| Compound | Space group | Case | Method | Result | experimental value |
|---|---|---|---|---|---|
| SnSi3CGe3 | Cm | - | PET-MAD-S 1.6 (machine-learned potential) | G_VRH 56.21 GPa; VRH Young's modulus 138.6 GPa; Poisson's ratio νH in the Hill approximation 0.233; theoretical Vickers hardness (Hv, empirical model) 8.487 GPa; aggregate compressional wave velocity VP 5.941 km s⁻¹; polycrystalline shear wave velocity 3.505 km s⁻¹ | - |
| cubic boron nitride | - | uniaxial [110] strain of -2.4% | MACE-MPA-0+D3(BJ) (machine-learned potential) | mean atomic volume 5.8 Å3/atom | unstrained BN (F-43m): volume = 5.91 Å³/atom (diffraction) |
| In4Ga2AsSb5 | P3m1 | - | PET-OMAD-S (machine-learned potential) | G_VRH 21.31 GPa; VRH Young's modulus 55.11 GPa; single-crystal elastic constant C11 72.50 GPa; single-crystal elastic constant C12 32.35 GPa; single-crystal elastic constant C13 25.05 GPa; single-crystal elastic constant C33 90.38 GPa | - |
| LiRuIn2 intermetallic | Fm-3m | under biaxial strain of +3% in the (110) plane | GGA-PBEsol | D(E) averaged from about 0.2 eV below to about 0.2 eV above EF 0.511 states/eV per atom; average Fermi velocity 6.237 10⁵ m/s; elastic strain energy 17.60 meV per atom; avg. in-plane stress (+ = tension) 5.348 GPa | - |